AlGa3In2As6 (space group P1) (-1.2% biaxial strain parallel to (001)) was studied in PBEsol (remark: doubtful: it relaxed to a cell whose proportions differ from the given one's by over 8%), where its conduction-band effective mass equals 0.03 m0. Sn2Ge5C (space group P3m1) was studied in GFN1-xTB (tight binding), where its Voigt–Reuss–Hill shear modulus equals 14.87 GPa, its VRH-averaged elastic modulus E equals 41.80 GPa, its elastic stiffness constant C11 equals 91.11 GPa, its elastic stiffness constant C12 equals 78.30 GPa, its elastic stiffness constant C13 equals 48.06 GPa and its elastic stiffness constant C33 equals 131.1 GPa. A sheet of Bi2Te3 was studied in HSEsol, where its valence band maximum below the vacuum level equals 5.91 eV. When In0.5Al0.5P (zincblende random alloy, F-43m) is measured, the smallest direct gap is 2.6 eV (film, low-temperature optical absorption). Within GW (G₀W₀@PBEsol), CuPt-ordered In0.5Al0.5P (space group R3m) (-3.6% biaxial strain parallel to (0001)) is found to have a calculated Eg (direct) of 2.194 eV. Within PBEsol, GaV4O8 (space group F-43m) is found to have a volume of 9.9 Å^3/atom. Within PBE, Al2GaPAs2 (space group Imm2) is found to have a lowest ω_opt(Γ) (< 0 if imaginary) of 94.56 cm-1. A sheet of MoTe2 was studied in r2SCAN, where its electron affinity (EA) equals 3.94 eV. ordered W0.25Mo0.75S1.25Se0.75 (space group Cm) (+1.6% biaxial strain parallel to (100)) was studied in MACE-MPA-0+D3(BJ) (machine-learned potential), where its energy relative to the unstrained structure equals 8.053 meV per atom and its half-trace of the in-plane stress tensor (compression negative) equals 4.151 GPa.